Zr2Sn3S7Se3 (Cm), isolated sheet, layer count 2 by rVV10 → calculated smallest valence-to-conduction band gap at the same k-point 0.874 eV
LaYPt4Ni6 (Immm) by PET-OMat-S (machine-learned potential) → formation energy -0.52 eV/atom
AcHO2 (P21/m), (100) surface, 13.0 Å film by BEEF-vdW → γ_surf 0.51 J m-2
Ti3MoC2N2 (C2) by LDA → density of states within about 0.4 eV of the Fermi energy 0.379 states/eV per atom
LaAuS2 (C2/m), (010) surface, 9.2 Å film by PBEsol+D3(BJ) → E_vac − E_CBM 3.46 eV
Pb2SeTe (Pm), Sb substituting for Te (site 3 of 3), 1 in 6 by HSE06 → calculated largest gap near E_F 0.599 eV, calculated energy gap between occupied and unoccupied states 0.000 eV; vs measured: undoped PbSe0.5Te0.5 (alloy, Fm-3m): band gap = 0.3 eV (300 K, optical gap)
Fe3Al2 (Fdd2), (100) surface, 6.4 Å film by HISS → calculated VBM–CBM gap 0.00 eV
RuIrCuAl (P4mm), (110) surface, 6.1 Å film by r2SCAN → average nearest-neighbour interatomic distance 2.487 Å, separation of the film's two opposite outermost atomic planes 4.445 Å, separation of the closest pair of atoms 2.383 Å
MgHg2Te3 (Cc), (010) slab, 13.7 Å slab by PBEsol+D3(BJ) → VBM depth below vacuum 5.13 eV
Mg2Zn2S3Se (Pm), neutral antisite Se on the S sublattice (site 1 of 3), 32 atoms per supercell, pure elements as reference by r2SCAN+rVV10 (remark: doubtful: it includes the strain energy of another functional's geometry) → E_form 0.37 eV
OsO2Cl2 (I4/mmm), isolated sheet, 1L nanosheet by rVV10 (remark: doubtful) → magnetic moment 0.08 Bohr magnetons per atom
BaIrCu (C2/m), (100) slab, 5.3 Å slab by rVV10 → work function Φ 2.66 eV
Ag8In3 (C2/m) by MS0 (remark: doubtful: it includes the strain energy of another functional's geometry) → formation energy -0.08 eV/atom
CdInSbSe, film with its surfaces parallel to the (11-20) planes, film thickness ~9 Å, plane indexed on the ordered lattice, As replacing the outermost Sb atoms by HSE06 → calculated smallest valence-to-conduction band gap at the same k-point 1.737 eV
Pd9Al2Bi (P4/mmm) by rev-vdW-DF2 → density of states within about 0.4 eV of the Fermi energy 0.577 states/eV per atom
Ir2Al3 (P-3m1), neutral interstitial Ir, supercell size: 45 atoms, chemical potential limit: Al-rich by r2SCAN → E_form -0.16 eV